## FeCoMn2 (space group F-43m, cubic)
PET-OMat-S (machine-learned potential) results
lowest Γ-point phonon frequency excluding acoustic modes (imaginary reported as negative): 215.6 1/cm

## RuCo3Si4 (space group R3, rhombohedral), +5.4% shear deformation between [1-100] and [0001]
MACE-MPA-0 (machine-learned potential) results
energy difference ΔE with respect to the unstrained lattice: 12.89 meV/atom
shear stress component: 6.700 GPa

## SnMgO2 (space group Aem2, orthorhombic)
rev-vdW-DF2 results
formation energy: -2.0 eV/atom

## Ca2HfZrO6 (space group P4/mmm)
HSE06@PBE results
calculated smallest valence-to-conduction band gap at the same k-point: 5.681 eV

## HfZr (space group P-6m2, hexagonal), (0001) biaxial strain, ε = -4.5%
PET-OMAD-S (machine-learned potential) results
remark: without LO-TO splitting
maximum zone-center phonon frequency (no LO-TO splitting): 136 1/cm

## rhombohedral BiAlO3, +2.4% uniaxial deformation along [0001]
GLLB-SC results
remark: doubtful: the k-points may have missed a band edge, or a crossing of bands
calculated band gap: 5.2 eV

## MgZn3O4 (space group Amm2, orthorhombic)
PBEsol results
calculated band gap: 1.2 eV
experimental value: Mg0.25Zn0.75O (alloy, wurtzite, P63mc): band gap 3.8 eV (film, 300 K, optical absorption)

## Ir2Pt2GeSi3 (space group Pm)
r²SCAN results
atomic volume: 15 Å³/atom

## InGaSe2 (space group P4/mmm, tetragonal)
LDA results
elastic modulus C13: 41.96 GPa
elastic modulus C33: 123.5 GPa
elastic modulus C44: 20.24 GPa
Poisson's ratio (Voigt–Reuss–Hill average): 0.330
longitudinal wave speed cL in a polycrystal: 3.991 km s⁻¹
transverse sound velocity vt of the polycrystalline aggregate: 2.011 km s⁻¹

## Ag2Ta8O21 (space group C2/m, monoclinic)
LAK results
directionally averaged hole effective mass (harmonic mean): 3.118 mₑ

## BaFeCoAs2 (space group I-4m2, tetragonal), under biaxial strain of +2% in the (001) plane, other dimensions fixed
PET-OMat-S (machine-learned potential) results
energy difference ΔE with respect to the unstrained lattice: 7.450 meV/atom
average in-plane stress (tensile positive): 2.830 GPa

## hexagonal close-packed iridium, (0001) biaxial strain, ε = -2%
GFN1-xTB (tight binding) results
lowest Γ-point phonon frequency excluding acoustic modes (imaginary reported as negative): 63.75 1/cm